DFT-LDA predicts that SnSi5C6 in P3m1 (-3% strain applied along the [11-20] axis) has a calculated smallest direct gap of 2.185 eV.
GGA-PBE gives NaNbO2 in P63/mmc a calculated smallest direct gap of 1.698 eV.
HSE06@PBE gives a two-dimensional (2D) nanosheet of GeSe (uniaxial Δa/a_0 = +6%, with a the shortest lattice vector) (remark: doubtful: the k-points may have missed a band edge, or a crossing of bands) a calculated smallest direct gap of 1.321 eV.
GW (G0W0@PBE) predicts that B3P2As in I-4m2 (uniaxial [100] strain of +1%, laterally clamped) has a calculated smallest direct gap of 1.758 eV.
GW (G0W0@PBE) gives InAlSb2 in P-4m2 a calculated smallest direct gap of 0.867 eV.
GW (G0W0@PBE) predicts that ScAlN2 in P4/mmm (+2% biaxial strain in the (110) plane) has a calculated smallest direct gap of 1.725 eV.
Measurements on unstrained SiC (3C, F-43m) find a smallest direct gap of 6.0 eV (298 K). GW (G0W0@PBE) gives 3C-SiC in F-43m (+1% biaxial strain in the (001) plane, other dimensions held) a calculated smallest direct gap of 5.565 eV.
Experiment gives ZnTe (P63mc) a band gap of 2.3 eV (nanostructure, micro-photoluminescence of single nanowires at room temperature). PBE0@PBE predicts that wurtzite ZnTe in P63mc has a calculated smallest direct gap of 2.644 eV.
In the lab, ZnO (F-43m) shows a band gap of 3.27 eV (zinc blende). WC gives B3 ZnO a calculated smallest direct gap of 0.535 eV.
r²SCAN gives Hf2GeO6 in P-3m1 (constrained to the Hf2SnO6 lattice) a calculated smallest direct gap of 2.633 eV.
HSE06@PBE gives AlGa2P3 in I-4m2 (+2% equibiaxial strain in (001)) a calculated smallest direct gap of 2.176 eV.
When Al0.2In0.8P (P63mc) is measured, the band gap is 1.8 eV (nanostructure, 300 K, broad cathodoluminescence peak assigned to the shell). HSE06@PBE gives In4AlP5 in Imm2 (-2.4% equibiaxial strain in (100)) a calculated smallest direct gap of 1.638 eV.
HSE06@PBE gives BaCaHf2O6 in P4/mmm a calculated smallest direct gap of 5.509 eV.
r²SCAN gives a two-dimensional (2D) nanosheet of Sc2BiSbSe4Te2 (strained +1% along both in-plane axes) a calculated smallest direct gap of 1.629 eV.
Experiment gives Al0.5In0.5N (alloy, wurtzite, P63mc) an optical gap of 2.56 eV (film, sputtered on sapphire, degenerate n-type 10^20-10^21 cm-3, Burstein-Moss shifted). GGA-PBE gives AlInN2 in R3m a calculated smallest direct gap of 0.766 eV.
In the lab, AlN (F-43m) shows a smallest direct gap of 5.93 eV (film, spectroscopic ellipsometry). GGA-PBE predicts that AlN in P63/mmc has a calculated smallest direct gap of 4.844 eV.
PBE0 gives Ge3N4 in P31c a calculated smallest direct gap of 4.705 eV.
HSEsol predicts that marcasite-type RuAs2 in Pnnm has a calculated smallest direct gap of 1.404 eV.
PBE0@PBE predicts that LuGaYN3 in Imm2 has a calculated smallest direct gap of 3.152 eV.
As measured, CdTe (P63mc) has a band gap of 1.47 eV (film, UV-Vis absorption). PBE+D3 predicts that wurtzite CdTe in P63mc has a calculated smallest direct gap of 0.711 eV.
PW91 predicts that In2Sc5AlN8 in P3m1 has a calculated smallest direct gap of 1.496 eV.
GGA-PBE gives a sheet of GeSb2Te4 (-0.75% biaxial strain in its plane) a calculated smallest direct gap of 0.589 eV.
HSE gives Na2Ta2O3S3 in R3 a calculated smallest direct gap of 2.126 eV.
HSE06@PBE predicts that ZnGeO2 in C2/m (P = 3 GPa) has a calculated smallest direct gap of 2.671 eV.
mBJ gives LiAlW2O8 in P2 a calculated smallest direct gap of 4.179 eV.
GGA-PBEsol gives HfZr2TiO8 in P-42m (P = 7.5 GPa) a calculated smallest direct gap of 3.477 eV.
In experiments on unstrained Li2GeO3 (Cmc21), the optical gap is 6.0 eV. HSE06@PBE predicts that Li2GeO3 in Cmc21 (-0.8% equibiaxial strain in (001)) has a calculated smallest direct gap of 5.622 eV.
PBE+D3(BJ) predicts that S in P3121 (under biaxial strain of +2.4% in the (11-20) plane, other dimensions fixed) has a calculated smallest direct gap of 1.871 eV.
HSE06@PBE predicts that CaPbAl4Se8 in P422 has a calculated smallest direct gap of 3.494 eV.
r2SCAN+rVV10 gives Al4TeSe2S in P3m1 ([1-100]–[0001] shear strain: +2.25%) a calculated smallest direct gap of 1.814 eV.
PBE0@PBE gives HfGeO4 in P-4m2 (at 3 GPa) a calculated smallest direct gap of 3.540 eV.
In experiments on InGaO3 (β-Ga2O3 type, C2/m), the band gap is 3.3 eV (approximate). HSE06@PBE gives InGaO3 in R-3 a calculated smallest direct gap of 3.143 eV.